Simulation summary

Q: What does hybrid DFT (HSE06) give for a niobium-for-silver substitution (site 1 of 2) in orthorhombic Ag<sub>3</sub>PS<sub>4</sub> in No. 31 (sublattice concentration 1/12)?
A: The lattice constant a is 7.630 Å, the lattice constant b is 7.170 Å, the lattice constant c is 6.652 Å, the mean distance from the doped site to its 4 nearest neighbours is 2.313 Å and the change in volume per atom is 3.429 %.

Task: estimate the DFT (r2SCAN) result for Hf substituting for Y in CsYZnTe3 in Cmcm (1 in 6).
Answer: lattice constant a 4.400 Å, lattice constant b 17.08 Å, lattice constant c 11.66 Å, mean distance from the doped site to its 6 nearest neighbours 2.971 Å and change in volume per atom -1.218 %

Task: estimate the DFT (r2SCAN) result for a palladium-for-copper substitution (6-fold site) in hexagonal ScCu<sub>5</sub> in No. 191 (x_Pd = 3.33%).
Answer: lattice constant a 4.839 Å, lattice constant c 4.078 Å, mean distance from the doped site to its 6 nearest neighbours 2.528 Å and change in volume per atom 0.815 %

Task: estimate the DFT (r2SCAN) result for rhombohedral Sr<sub>2</sub>PtAl in No. 160.
Answer: lattice constant a 4.335 Å and lattice constant c 25.12 Å

Task: estimate the DFT (PBEsol) result for a cobalt-for-copper substitution in orthorhombic Cu<sub>2</sub>FeGeSe<sub>4</sub> in No. 42 (sublattice concentration 1/8).
Answer: lattice constant a 7.804 Å, lattice constant b 7.807 Å, lattice constant c 10.97 Å, mean distance from the doped site to its 4 nearest neighbours 2.303 Å and change in volume per atom -0.431 %

Task: estimate the DFT (PBEsol) result for a zinc-for-cobalt substitution in Heusler Co<sub>2</sub>MnGa (sublattice concentration 1/16).
Answer: lattice constant a 5.658 Å, mean distance from the doped site to its 8 nearest neighbours 2.498 Å and change in volume per atom 1.328 %

Task: estimate the DFT (r2SCAN) result for a carbon-for-oxygen substitution in cubic NbO in No. 221 (sublattice concentration 1/12).
Answer: lattice constant a 4.228 Å, mean distance from the doped site to its 4 nearest neighbours 2.077 Å and change in volume per atom 0.738 %

Q: What does DFT (r2SCAN) give for trigonal ordered Mg<sub>0.125</sub>Cd<sub>0.5</sub>Zn<sub>0.375</sub>O in No. 156?
A: The lattice constant a is 3.394 Å and the lattice constant c is 22.37 Å.

Task: estimate the hybrid DFT (HSE06) result for BaCdO2 in Pnma.
Answer: lattice constant a 6.175 Å, lattice constant b 3.658 Å, lattice constant c 12.01 Å, density 6.900 g/cm³, mean distance to the nearest neighbour 2.358 Å and shortest distance between two atoms 2.236 Å
As measured, it has a = 6.168, b = 3.66, c = 11.95 Å (diffraction, on the paper's own axes).

Task: estimate the DFT (PBEsol) result for a manganese-for-molybdenum substitution (8-fold site) in tetragonal V<sub>4</sub>Mo<sub>3</sub>Co in No. 123 (sublattice concentration 1/12).
Answer: lattice constant a 3.003 Å, lattice constant c 11.80 Å, mean distance from the doped site to its 8 nearest neighbours 2.581 Å and change in volume per atom -1.122 %

Q: What does DFT (r2SCAN) give for Hf3N2O3 in Cmc21?
A: The lattice constant a is 3.939 Å, the lattice constant b is 10.62 Å and the lattice constant c is 10.71 Å.

Task: estimate the hybrid DFT (HSE06) result for CsIO3 in Pmn21.
Answer: lattice constant a 6.709 Å, lattice constant b 4.722 Å, lattice constant c 6.732 Å, density 4.794 g/cm³, mean distance to the nearest neighbour 2.091 Å and shortest distance between two atoms 1.799 Å
When CsIO3 (phase not stated) is measured, the density is 4.934 g/cm³ (293 K).

Task: estimate the DFT (r2SCAN) result for a titanium-for-germanium substitution in stannite Cu<sub>2</sub>CdGeSe<sub>4</sub> in No. 121 (sublattice concentration 1/4).
Answer: lattice constant a 5.776 Å, lattice constant c 11.10 Å, mean distance from the doped site to its 4 nearest neighbours 2.416 Å and change in volume per atom 0.228 %

Task: estimate the DFT (r2SCAN) result for a tin-for-silicon substitution in tetragonal Ni<sub>6</sub>SiSb in No. 123 (sublattice concentration 1/4).
Answer: lattice constant a 3.620 Å, lattice constant c 7.181 Å, mean distance from the doped site to its 12 nearest neighbours 2.578 Å and change in volume per atom 2.382 %

Task: estimate the DFT (r2SCAN) result for a silver-for-copper substitution in hexagonal La<sub>3</sub>CuSnS<sub>7</sub> in No. 173 (sublattice concentration 1/4).
Answer: lattice constant a 10.38 Å, lattice constant c 6.107 Å, mean distance from the doped site to its 3 nearest neighbours 2.450 Å and change in volume per atom 0.323 %

Task: estimate the DFT (r2SCAN) result for a chlorine-for-sulfur substitution in orthorhombic Y<sub>2</sub>SSe<sub>2</sub> in No. 63 (sublattice concentration 1/6).
Answer: lattice constant a 3.946 Å, lattice constant b 13.10 Å, lattice constant c 9.547 Å, mean distance from the doped site to its 4 nearest neighbours 2.827 Å and change in volume per atom -0.240 %